Co$_3$InO$_6$ (space group R3) | LDA (remark: doubtful) | conduction-band effective mass: 4.60 m₀
GeSb$_2$SeTe$_3$ (space group Cm), (010) in-plane biaxial strain of -1% | rev-vdW-DF2 | lattice parameter a: 27.01 Å | length of lattice vector b: 4.241 Å | lattice parameter c: 7.223 Å | density ρ: 6.266 g/cm³ | mean distance to the closest neighbouring atom: 2.898 Å | shortest Te–neighbor distance in the first coordination shell: 2.850 Å
AgMo$_4$ (space group Fmmm), +1.5% [010] uniaxial strain | PBE | V/N: 16.3 A^3/atom
cubic perovskite NbO$_3$Sr (space group Pm$\bar{3}$m) | PBE | lattice parameter a: 4.062 Å | density ρ: 5.660 g/cm³ | mean distance to the closest neighbouring atom: 2.200 Å [experiment: a = 4.02 Å (cubic perovskite)]